- Cd$_{4}$MgZnSe$_{5}$Te (Cm), -3% biaxial strain in the (001) plane, other dimensions held: DFT-HSE06 lowest optical phonon at the zone centre (negative if imaginary) 29.38 cm⁻¹
- yttrium sesquiselenide (Y$_{2}$Se$_{3}$) (P$\bar{3}$m1): DFT-PBEsol calculated smallest direct gap 1.499 eV
- zinc-blende ZnSe (F$\bar{4}$3m), -2% biaxial strain in the (110) plane: DFT-r2SCAN density 5.404 g/cm³, mean distance to the nearest neighbour 2.426 Å, shortest distance from Se to its first shell of neighbours 2.426 Å, longest distance from Se to its first shell of neighbours 2.442 Å, strain normal to the (110) plane 1.613 %; vs experiment: unstrained ZnSe (F-43m): density 5.26 g/cm³ (theoretical density)
- trizinc divanadate (Zn$_{3}$V$_{2}$O$_{8}$) (P$\bar{1}$): DFT-PBEsol lowest optical phonon at the zone centre (negative if imaginary) 61.72 cm⁻¹
- barium cadmium calcium selenide (Ba$_{2}$CdCaSe$_{4}$) (P2/m): DFT-PBEsol bulk modulus 48 GPa
- magnesium cadmium sulfide (MgCdS$_{2}$) (P4/mmm): DFT-HSE06 (remark: without LO-TO splitting) highest zone-center phonon 275 cm⁻¹
- manganese(IV) oxide (MnO$_{2}$) (Pnnm), at 4.5 GPa: DFT (LDA) volume 8.7 Å³ per atom; vs experiment: MnO2 (P42/mnm) at ambient pressure: volume 9.26 Å³/atom (diffraction)
- V$_{4}$ZnC$_{2}$Sb (P$\bar{6}$m2): DFT-r2SCAN formation energy -0.36 eV per atom